1. Sr2OTe in P4/nmm: HSE06 computed band gap 2.80 eV
2. tantalum tungsten oxide (Ta2W2O11) in R-3m: r2SCAN+D4 computed band gap 3.34 eV
3. AuPO4 in C2/c: DD-r2SCANH with spin-orbit coupling computed band gap 4.71 eV
4. intermetallic Zr2V3Fe in R-3m: r2SCAN computed band gap 0.00 eV
5. Li2SiSe3 in Cc: HSE06 computed band gap 3.59 eV
6. indium aluminum nitride (InAl2N3) in Cmc2_1: G0W0 with spin-orbit coupling computed band gap 3.96 eV
7. lithium titanium oxide (Li4Ti2O5) in Cmmm: r2SCAN computed band gap 0.00 eV
8. titanium vanadium oxide (TiV2O7) in Pa-3: HSE06 computed band gap 3.43 eV
9. intermetallic Na6InSn2 in R-3m: r2SCAN computed band gap 0.00 eV
10. titanium tantalum nitride (TiTa3N4) in Pm-3m: r2SCAN computed band gap 0.00 eV
11. mercury cadmium telluride (Hg3CdTe4) in P-43m: HSEsol computed band gap 0.29 eV
12. gallium vanadium oxide (Ga4V2O9) in P-3c1: HSE06 computed band gap 2.49 eV
13. ZnGeO3 ilmenite: r2SCAN computed band gap 3.19 eV
14. ferroelectric LiTaO3 in R3c: DD-r2SCANH with spin-orbit coupling computed band gap 6.09 eV [measured: band gap 4.8 eV]
15. Na3SiTe3 in P21/c: HSE06 computed band gap 2.72 eV
16. GaS in R-3m: HSE06 computed band gap 2.43 eV [measured: GaS (3-layer polytype, R-3m): band gap 2.55 eV (film, room-temperature photoluminescence)]
17. tin sulfide (SnS2) in I-42d: HSE06 computed band gap 2.97 eV [measured: SnS2 (2H): band gap 2.18 eV]
18. tetragonal AgInSe2: HSE06 computed band gap 0.92 eV [measured: band gap 1.18 eV]
19. defect chalcopyrite ZnGa2Te4 in I-4: QSGW computed band gap 2.34 eV [measured: band gap 1.35 eV (defect chalcopyrite, 298 K, structure uncertain)]
20. RbAg2AsS4 in I222: HSE06 computed band gap 1.98 eV
21. cadmium zinc telluride (CdZnTe2) in I-42d: DD-RSH-CAM with spin-orbit coupling computed band gap 2.01 eV
22. rock-salt SrS: HSE06 computed band gap 3.44 eV [measured: band gap 4.1 eV]
23. HfS2Cl2 in C2/m: HSE06 computed band gap 2.59 eV
24. Sb2SeS2 in P21/m, no spin: HSE06+D3 computed band gap 0.79 eV [measured: Sb2SeS2 (alloy, Pnma): band gap 1.42 eV (film, optical transmission)]